Computed values

[DD-r2SCANH] strontium monoaluminate (SrAl2O4) [C2], +1.5% biaxial strain in the (010) plane, other dimensions held: theoretical direct band gap = 7.936 eV; vs experiment: unstrained SrAl2O4 (P21): band gap 6.5 eV